rev-vdW-DF2 gives P substituting for As (8-fold site) in Hf2SiAs3 (P-4m2) (1 in 12) a density of states within about 0.4 eV of the Fermi level of 0.295 states/eV per atom.
GGA-PBE gives epsilon-Fe₃N a density of states within about 0.4 eV of the Fermi level of 0.862 states/eV per atom, a spin polarisation near the Fermi level of -43.51 % and a largest spin moment on one atom of 2.081 μB. When it is measured, the ordered moment is 2 μB (powder, for Fe, SQUID magnetometry).
DFT-LDA gives a (112̄0)-oriented surface of Mg₂AsI (R3m, no. 160) (film 4.4 angstroms in thickness) an electron affinity of 3.65 eV.
GFN1-xTB (tight binding) gives Al₂PAs (R3m, no. 160) a volume of 21.4 Å³/atom.
PET-OMAD-S+D3(BJ) (machine-learned potential) gives MoSeTe (Pm, no. 6) a lowest optical phonon at the zone centre (negative if imaginary) of 102.3 cm⁻¹.
GGA-PBE predicts that the Hᵢ× defect in hcp Ti (biaxial ε_∥ = +2.4% on (0001), 36 atoms/cell) has a largest shift of a host atom of 0.048 Å.
GGA-PBE predicts that the (10-11) surface of TiO2 (P6222) (3.9 Å film) has an electron affinity of 4.79 eV. Experimentally, TiO2 (rutile, P42/mnm) has an electron affinity of 4 eV (single crystal, derived from Au barrier height, assuming effective mass 9 m0, Au Schottky barrier).
PBEsol+D3(BJ) gives the (110) surface of zinc-blende AlAs (F-43m) (16.2 Å film) an ionization energy of 5.26 eV. When AlAs (F-43m) is measured, the ionisation energy is 6 eV.
GGA-PBE gives the In_Co defect in double perovskite Ba₂CoWO₆ (1 of 4 replaced) a net spin moment of the cell of 8 μB and a largest spin moment on one atom of 2.546 μB.
GGA-PBE predicts that a (001)-oriented surface of B20 MnSi (P2₁3, no. 198) (film 9.0 angstroms in thickness) has a net magnetic moment of 0.78 μB/atom.
r²SCAN predicts that the (110) surface of zinc-blende ZnS (F-43m) (3.9 Å film) has an ionization energy of 6.40 eV. In the lab, it shows an ionisation energy of 7.5 eV ((110) face, photoemission).
GGA-PBEsol gives a (111)-oriented surface of diamond cubic Si (Fd3̄m, no. 227) (6.3-Å-thick slab passivated with hydrogen) an ionization energy of 4.88 eV.
DFT-LDA predicts that the (001) surface of Al4SiO8 (C2/m) (7.4 Å film) (remark: doubtful: it includes the strain energy of another functional's geometry) has a surface energy of 2.27 J/m2.
DFT-LDA gives Cu₅NiAl₂ (Pn3̄m, no. 224) a density of states within about 0.4 eV of the Fermi level of 0.370 states/eV per atom.
r²SCAN+SOC gives a (111)-oriented surface of Tl₂WCl₆ (Fm3̄m, no. 225) (film 11.6 angstroms in thickness) a theoretical band gap of 0.00 eV.
PBE+D3(BJ) gives Sn₅Ge₄Si (Cm, no. 8) a density of states within about 0.4 eV of the Fermi level of 0.098 states/eV per atom.
PET-OMAD-S (machine-learned potential) predicts that Br substituting for S (site 4 of 4) in 6R-TaS2 (R3m) (1 in 16) (remark: doubtful: it includes the strain energy of another functional's geometry) has a substitution energy of -0.01 eV.
HSE06+D3(BJ) gives the Ge_B defect in B₂Te₅ (I4/m, no. 87) (1 of 8 replaced) a theoretical gap between filled and empty levels of 0.000 eV.
HSE gives a two-dimensional crystal of ZrHf₂S₆ an ionization energy of 6.90 eV.
PBE0@PBE gives a two-dimensional crystal of BiSbTe₃ (R3m, no. 160) (2 ML) (remark: doubtful) an ionization energy of 5.08 eV.
DFT-LDA gives a (101̄1)-oriented slab of Te (~10 Å thick, outermost Te replaced by Se) an ionization energy of 5.07 eV.
PBE+D3(BJ) predicts that the Cl_S defect (site 2 of 3) in Na₂Sr₂CS (P6̄, no. 174) (1 of 6 replaced) (remark: doubtful: the moment doesn't fit the electron count, so bands are partly filled on this k-mesh) has a net spin moment of the cell of 0.555 μB and a largest spin moment on one atom of 0.040 μB.
GGA-PBEsol gives a neutral H interstitial in willemite-II Si3N4 (I-43d) (28-atom cell, N-rich) (remark: doubtful: it includes the strain energy of another functional's geometry) a formation energy of 2.98 eV.
PET-OMAD-S (machine-learned potential) predicts that NiAs-type PtSb (P6₃/mmc, no. 194) has a volume of 20.6 Å³/atom. In the lab, it shows a volume of 20.20 Å³/atom (diffraction).